First-principles data

ScInAl$_{2}$O$_{6}$ in R3, -2% (11$\bar{2}$0) biaxial strain by DFT (PBEsol) (remark: without LO-TO splitting) → highest optical phonon frequency at Γ 714 1/cm
KNbH$_{3}$ in Pm$\bar{3}$m, (111) biaxial strain, ε$_{∥}$ = +2%, ε$_{⊥}$ = 0 by PET-OMAD-S (machine-learned potential) (remark: without LO-TO splitting) → highest optical phonon frequency at Γ 1255 1/cm
La$_{2}$PtAlGe$_{2}$ in Imm2 by PET-OMAD-S (machine-learned potential) (remark: without LO-TO splitting) → highest optical phonon frequency at Γ 344 1/cm
LaScNiO$_{4}$ in I4mm by MACE-MPA-0 (machine-learned potential) (remark: without LO-TO splitting) → highest optical phonon frequency at Γ 690 1/cm
IrFe$_{2}$Ni in P3m1 by MACE-MPA-0 (machine-learned potential) (remark: without LO-TO splitting) → highest optical phonon frequency at Γ 254 1/cm
ordered Sc$_{0.75}$Ga$_{0.25}$N in C2/m by DFT (PBEsol) (remark: without LO-TO splitting) → highest optical phonon frequency at Γ 642 1/cm
SnGeSiO$_{6}$ in P2 by MACE-MPA-0 (machine-learned potential) (remark: without LO-TO splitting) → highest optical phonon frequency at Γ 1029 1/cm
Ruddlesden–Popper Li$_{2}$SrTa$_{2}$O$_{7}$ in I4/mmm, (001) biaxial strain, ε$_{∥}$ = +2.4%, ε$_{⊥}$ = 0 by SevenNet-l3i5 (machine-learned potential) (remark: without LO-TO splitting) → highest optical phonon frequency at Γ 756 1/cm
wurtzite CdS by r2SCAN meta-GGA (remark: without LO-TO splitting) → highest optical phonon frequency at Γ 297 1/cm; vs expt.: CdS (F-43m): highest zone-centre phonon 246 cm⁻¹ (film, 4.1 nm, 100 K, in situ resonant Raman)
Mg$_{3}$BiPAs$_{2}$ in P$\bar{6}$m2, at 0.5 GPa by PET-OMAD-S+D3(BJ) (machine-learned potential) (remark: without LO-TO splitting) → highest optical phonon frequency at Γ 430 1/cm
Al$_{3}$PAs$_{2}$ in Imm2 by GFN1-xTB (tight binding) (remark: without LO-TO splitting) → highest optical phonon frequency at Γ 404 1/cm
Zn$_{3}$S$_{2}$Te in P3m1 by DFT (PBE) (remark: without LO-TO splitting) → highest optical phonon frequency at Γ 314 1/cm
hexagonal ZnIn$_{2}$S$_{4}$ in P6$_{3}$mc by PBE+D3(BJ) (remark: without LO-TO splitting) → highest optical phonon frequency at Γ 370 1/cm
AgCuIn in I4mm by DFT (PBEsol) (remark: without LO-TO splitting) → highest optical phonon frequency at Γ 164 1/cm
Cs$_{2}$YAgF$_{6}$ in Fm$\bar{3}$m, (110) biaxial strain, ε$_{∥}$ = +4.5%, ε$_{⊥}$ = 0 by r2SCAN meta-GGA (remark: without LO-TO splitting) → highest optical phonon frequency at Γ 453 1/cm
NbMo$_{3}$ in Pm$\bar{3}$m by DFT (PBE) (remark: without LO-TO splitting) → highest optical phonon frequency at Γ 241 1/cm